Computed values

revPBE run on Ta₂Ir₃Cu₃ in #115, at 15 GPa finished: N(E) within ~0.2 eV of EF = 0.697 states/eV per atom
MACE-MPA-0 (machine-learned potential) run on strontium cerate (SrCeO₃) in #156 (remark: without LO-TO splitting) finished: maximum zone-center phonon frequency (no LO-TO splitting) = 492 cm⁻¹
DFT (PBEsol) run on AuInGa₄Se₈ in #216 finished: calculated band gap Eg = 0.00 eV
PBE+rVV10L run on lead zirconate (PbZrO₃) in #221, in the PbTiO₃ lattice finished: calculated band gap Eg = 2.41 eV
DFT (PBE) run on ordered Ba₀.₅Sr₀.₅HfO₃ in #123, uniaxial [110] strain of -1% (remark: doubtful: the cells may differ in a second way, such as a distortion that only some of them made, so their differences needn't come from the stated change) finished: hole conductivity effective mass (directional harmonic mean) = 1.263 mₑ, ΔE vs. the undeformed cell = -1.716 meV per atom, uniaxial tensile stress (negative in compression) = -1.031 GPa
DFT (PBE) run on AgAu2Sn in F-43m, on the lattice of AgCu2Sn finished: N(E) within ~0.2 eV of EF = 0.222 states/eV per atom, average electron speed at the Fermi level = 11.01 10⁵ m/s
DFT (PBEsol) run on IrPtSi₄ in #123, +4.5% shear deformation between [100] and [001] finished: N(E) within ~0.2 eV of EF = 0.201 states/eV per atom
LAK run on Mg₂ScSbO₂ in #139, at 4 GPa finished: N(E) within ~0.2 eV of EF = 0.020 states/eV per atom
DFT-LDA run on Ni₃Cu₃Sn₂ in #166 finished: N(E) within ~0.2 eV of EF = 0.457 states/eV per atom
SevenNet-l3i5 (machine-learned potential) run on WGeNi in #107 finished: lowest zone-center optical phonon frequency (negative if imaginary) = 63.01 cm⁻¹
DFT (PBE) run on cubic perovskite BaMoO₃, at 20 GPa finished: mean atomic volume = 12.2 Å³ per atom
PET-OMAD-S (machine-learned potential) run on HgGaSeTe in #123 (remark: without LO-TO splitting) finished: maximum zone-center phonon frequency (no LO-TO splitting) = 160 cm⁻¹
DFT (r2SCAN) run on TiSi₃O₈ in #115, uniaxial [001] strain of -1% finished: a-axis length = 5.400 Å, lattice constant c = 7.636 Å, density ρ = 1.940 g/cc, mean distance to the closest neighbouring atom = 1.624 Å, min. Ti–1NN distance = 1.786 Å, longest Ti bond length in the first coordination shell = 1.786 Å
DFT-LDA run on FeB-type titanium monosilicide, uniaxial [100] strain of -3% finished: longest Ti bond length in the first coordination shell = 2.686 Å, mean lateral strain ε_lat = 0.835 %
DFT (PBEsol) run on zinc metatitanate (ZnTiO₃) in #167 finished: hole conductivity effective mass (directional harmonic mean) = 1.333 mₑ
HSE06@PBE run on Mg3ZnO4 in Cmmm, -0.8% uniaxial strain along [010] finished: calculated Eg (direct) = 5.079 eV
DFT (PBE) run on rock-salt titanium nitride finished: N(E) within ~0.2 eV of EF = 0.406 states/eV per atom, average electron speed at the Fermi level = 7.278 10⁵ m/s
DFT (PBE) run on In₂AlPAs₂ in #8, at 4 GPa finished: electron effective mass = 0.06 mₑ
DFT (PBEsol) run on Ti₆AlSiC₄ in #187, (0001)-plane biaxial strain: -0.75% finished: mean atomic volume = 12.0 Å³ per atom
GFN1-xTB (tight binding) run on TiSi₇C₈ in #156 finished: hole conductivity effective mass (directional harmonic mean) = 1.313 mₑ
r²SCAN+D3(BJ) run on alpha-beryllium chloride, uniaxial [001] strain of +3% finished: mean atomic volume = 22.0 Å³ per atom [experimental value: unstrained BeCl2 (Ibam): volume 22.58 Å³/atom (diffraction)]
DFT (PBE) run on ordered FeHg₀.₅Cd₀.₅ in #225 (remark: not the ground state) finished: total magnetic moment per atom = 0.00 μ_B/atom
DFT (PBE) run on Li₂ZrMoO₆ in #146 finished: a-axis length = 5.223 Å, lattice constant c = 14.03 Å, density ρ = 4.465 g/cc, mean distance to the closest neighbouring atom = 1.946 Å, min. Li–1NN distance = 2.011 Å, longest Li bond length in the first coordination shell = 2.169 Å
MACE-MPA-0 (machine-learned potential) run on ordered NiIn₁.₂₅Ga₀.₇₅ in #215 finished: Hill-averaged shear modulus GH = 28.37 GPa, VRH Young's modulus = 75.78 GPa, elastic modulus C11 = 120.5 GPa, elastic modulus C12 = 54.88 GPa, elastic modulus C44 = 25.76 GPa, Poisson's ratio from the Hill-averaged bulk and shear moduli = 0.335